Compound	Space group	Case	Method	Remark	Calculated band gap [eV]	experiment
RhSi	P21/c	-3.6% uniaxial strain along [001], other dimensions held	PBE	-	0.00	-
NaCl-type silver chloride	-	-	HSE06@PBE	-	2.34	band gap = 3.25 eV (indirect)
LuNbSi2	Pmc21	-	revPBE	-	0.00	-
ordered Ge0.5Si0.5O2	P6_3mc, no. 186	-	PBEsol	-	4.27	-
Sr2OsGaO6	Fm-3m	-	HSEsol	not the ground state	1.84	-
ScAlN2	C2	-	PBE	-	0.96	-
ordered CdGe0.5Si0.5O3	R3, no. 146	+1.6% axial strain in the [0001] direction	HSE06	-	3.67	-
CdPbO2	P4mm	at 1 GPa	PBE0@PBE	-	3.00	-
HfTiO4	P-4m2	-	HSEsol	-	3.85	HfTiO4 (orthorhombic, Pbcn): optical gap = 3.42 eV (film, as deposited, indirect allowed transition, XPS Hf:Ti 0.48:0.52, optical absorption)
ordered NaTa0.5Nb0.5O3	R3, no. 146	ε_biax = +2% in the (0001) plane, all other strains zero	PBE	-	2.72	-
alpha-quartz SiO2	P3221	-	rSCAN	-	6.42	band gap = 9.0 eV (quartz, approximate)
ordered Ge0.25Si0.75	R3m, no. 160	-	HSE06@PBE	-	1.08	-
AlGa2In3P6	Cm, no. 8	keeping the In3Ga2AlAs6 lattice	HSEsol	-	0.87	-
ordered Ge1.5Si1.5N4	P-6, no. 174	-	PBEsol	-	3.15	-
CeOS	F-43m, no. 216	-	B3LYP	-	2.51	-
CsGaCuAs2	P-4m2	-	MS2	-	0.00	-
η-AuSn4	Ccce, no. 68	under biaxial strain of +1.6% in the (010) plane	WC	-	0.00	-
InO3Sc	R32, no. 155	-	PBEsol	-	2.84	-
Cu6Ir3Pt	P-6m2, no. 187	under biaxial strain of +1.2% in the (0001) plane	PW91	-	0.00	-
LiYNCl	R3m	-	HSE06@PBE	-	4.77	-
GeO4Sn2Zn	Cm, no. 8	-	HSE06@PBE	-	2.07	-
Pb3S2Se	P31m, no. 157	-	HSE06@PBE	-	1.67	-
ordered Ba0.5Sr0.5O	P4/mmm, no. 123	-	GW (G0W0@PBE)	-	3.55	-
2H epsilon-gallium selenide	-	+2.4% axial strain along [11-20] at fixed cross-section	PBE+D3(BJ)	-	0.55	unstrained GaSe (P-6m2): band gap = 2.0 eV (300 K)